{"formula": "ordered Sn0.5Si0.5 (100) surface", "sg": "Pmma, orthorhombic", "case": "10.5-Å-thick slab passivated with hydrogen", "xc": "hybrid DFT (HSE06)", "theoretical band gap [eV]": 1.46}
{"formula": "rutile VO2", "sg": "P42/mnm", "experimental value": "a = 4.556, c = 2.86 Å (rutile, high-temperature form)", "xc": "DFT (PBEsol)", "lattice constant a [Å]": 4.538, "lattice constant c [Å]": 2.804}
{"formula": "NbWS4", "case": "neutral S vacancy (next to 2 Nb and 1 W) in a sheet, 36-atom cell", "xc": "DFT (PBEsol)", "remark": "doubtful", "work function [eV]": 5.93}
{"formula": "alpha-PbO2-type GeO2", "sg": "Pbcn", "case": "neutral Ge vacancy, 24-atom cell, O-rich", "xc": "DFT (PBEsol)", "remark": "doubtful", "formation energy [eV]": 6.01}
{"formula": "alpha-Si3N4", "sg": "P31c", "case": "neutral N vacancy (site 4 of 4), 28-atom cell, N-rich", "xc": "DFT-LDA", "remark": "doubtful: it includes the strain energy of another functional's geometry", "formation energy [eV]": 6.60}
{"formula": "TiSnSe4", "sg": "P3m1, trigonal", "case": "neutral vacancy on the selenium sublattice (site 3 of 4), 24 atoms/cell", "xc": "rVV10", "theoretical gap between filled and empty levels [eV]": 0.000}
{"formula": "TiTa7Al2C6", "sg": "P3m1", "xc": "WC", "density of states within about 0.4 eV of the Fermi level [states/eV per atom]": 0.254}
{"formula": "TiS2 (titanium disulfide)", "sg": "P-3m1, trigonal", "experimental value": "volume 18.96 Å³/atom (diffraction)", "xc": "DFT-LDA", "volume [Å³ per atom]": 17.4}
{"formula": "In2GaAlSb4", "sg": "Pm", "case": "neutral Al-on-Ga antisite, 32-atom cell, from the pure elements", "xc": "DFT (PBE)", "remark": "doubtful", "formation energy [eV]": -0.02}
{"formula": "TiNbO4 (100) surface", "sg": "P-42_1m, tetragonal", "case": "film 4.7 angstroms in thickness", "xc": "DFT (PBE)", "density of states within about 0.2 eV of the Fermi level [states/eV per atom]": 0.643}
{"formula": "Be24HfMn", "sg": "C2/m, monoclinic", "xc": "SCAN", "density of states within about 0.4 eV of the Fermi level [states/eV per atom]": 0.174, "spin polarisation near the Fermi level [%]": -2.78, "largest spin moment on one atom [μB]": 3.195}
{"formula": "ZnSnAsSb (11-20) surface", "sg": "R3m, rhombohedral", "case": "film 4.3 angstroms in thickness", "xc": "DFT (r2SCAN)", "theoretical smallest direct gap [eV]": 1.182}